DFT results

At the r2SCANh level, Ag8PbCd15Ga8S32 (P1) shows a calculated band gap of 1.98 eV.

At the r2SCAN+rVV10 level, As2TeSe2 (P21/c) shows a shear modulus of 14 GPa and a Young's modulus of 34 GPa.

At the RPBE level, the (111) surface of ScNbFe4 (F-43m) shows an adsorption energy of H by RPBE of -0.687 eV.

At the r2SCAN+rVV10 level, La2Zr2O7 (Fd-3m) shows a volume of 14.3 Å³/atom. In the lab, La2Zr2O7 (Fd-3m) shows a volume of 14.26 Å³/atom (diffraction).

At the r2SCAN+rVV10 level, Y2Pd6Sn (P-3m1) shows an elongation of the equilibrium shape of 1, a flatness of the equilibrium shape of 1.138, a share of the equilibrium shape on its main form of face of 16 %, a mean surface energy of the equilibrium shape of 1.60 J/m², a formation energy of a 5 nm particle of -0.547 eV per atom and a sphericity of the equilibrium shape of 0.97.

According to DFT (r2SCAN), HoGa (Cmcm) has a bulk modulus of 75 GPa.

At the hybrid DFT (HSE06) level, BeCdGe2As4 (I-4) shows a formation energy of -0.15 eV/atom.

According to DFT (r2SCAN), Fe3Te4 (R-3) has a volume of 23.4 Å³/atom.

At the HSE06 (on a learned potential's structures, which DFT didn't relax again where its forces were small, with any size correction from that potential's own relaxations, and in HSE06's lattice) level, LuZnFeO4 (P21/m) (ion: O, by: vacancy, directions: 3) (remark: here with no correction for the supercell's size) shows a migration barrier for O by vacancies in all three directions, by HSE06 of 1.55 eV.

At the DFT (r2SCAN) level, VNi8 (I4/mmm) shows a density of 9.03 g/cm³, an energy above competing phases of 8 meV/atom, a cohesive energy of 4.75 eV/atom and a states at Fermi level of 0.99 per eV per atom.

At the G0W0@r2SCAN (with r2SCAN's spin-orbit coupling added) level, AuOCl (R-3) shows a calculated least direct gap by G0W0 with spin-orbit coupling of 2.87 eV and a calculated excess of the least direct gap over the band gap by G0W0 with spin-orbit coupling of 0.20 eV.

At the hybrid DFT (HSE06) level, Ba2WO5 (Pnma) shows a magnetic moment of 0.00 μB/atom.

At the DFT (r2SCAN) level, Sc3SiS2 (P-3m1) shows a bulk modulus of 89 GPa.

According to DFT (r2SCAN), Ga2VO4 (Imma) has a calculated band gap of 0.00 eV.

According to hybrid DFT (HSE06), NiAl15W8O48 (C2) has a volume of 9.3 Å³/atom.

At the DFT (r2SCAN) level, chalcopyrite CuGaSe2 (I-42d) shows a formation energy of -0.57 eV/atom. Measurements on it find a formation enthalpy of -316.6 kJ/mol.

At the hybrid DFT (HSE06) level, LiGeF5 (C2/c) shows a calculated band gap of 8.02 eV.

According to r2SCAN+rVV10, MgAl2S4 (P-3m1) has a shear modulus of 25 GPa and a Young's modulus of 62 GPa.

According to DFT (r2SCAN), Mn5Rh6Ga (Cmmm) has a shear modulus of 82 GPa and a Young's modulus of 214 GPa.

At the the study of a defect (r2SCAN, against HSE06's band edges) level, interstitial sodium (Na_i) in sphalerite-type CdTe shows a defect's formation energy in mid-gap, under the growth that favours it of 0.10 eV and an interstitial's formation energy in mid-gap, from its element of -1.05 eV.

According to r2SCAN+U, CaMnF6 (R-3) has a density of 3.13 g/cm³ and an energy above competing phases of -39 meV/atom. In experiments on it, the density is 3.07 g/cm³ (LiSbF6 type, powder, X-ray density).

At the DFT (r2SCAN) level, the (110) surface of LaCoNi4 (Cmmm) shows an adsorption energy of C by r2SCAN of 1.518 eV, an adsorption energy of CH3 by r2SCAN of -0.24 eV and an adsorption energy of C less that of CH3 by r2SCAN of 1.76 eV.

At the r2SCAN+rVV10 level, BiScS2 (P21/m) shows a formation energy of -1.43 eV/atom.

According to hybrid DFT (HSE06), LiSi2P3 (Cc) has a magnetic moment of 0.00 μB/atom.

At the DFT-PBEsol level, the (101) surface of V2Cr2C3 (C2/m) (without spin polarization) shows a surface energy of 2.44 J/m2.

According to DFT (r2SCAN), CuSe6Cl2 (P-1) has a magnetic moment of 0.00 μB/atom.

According to r2SCAN+rVV10, interstitial neon (Ne_i) in BiIn2Te3 (Immm) has a binding energy of one added Ne atom of -1.35 eV, a volume that one added Ne atom takes up of 24.3 Å³ and a change of the cell's net moment with one Ne atom added of 0.00 μB.

At the hybrid DFT (HSE06) level, wurtzite LiBr (P63mc) shows a magnetic moment of 0.00 μB/atom.

At the DFT (r2SCAN) level, the (211) surface of AcIr2Zn4 (P42/mnm) shows a surface energy of 1.20 J/m2.

At the r2SCANh level, Y7NiNb8O32 (P1) (remark: the magnetic order is undecided) shows a magnetic moment of 0.06 μB/atom.

According to DFT (r2SCAN), Cd2SnO4 (Pbam) has a formation energy of -1.55 eV/atom.

At the DFT (r2SCAN) level, SmFe2B6 (Immm) (remark: 4f moments left out) shows a magnetic moment of 0.00 μB/atom.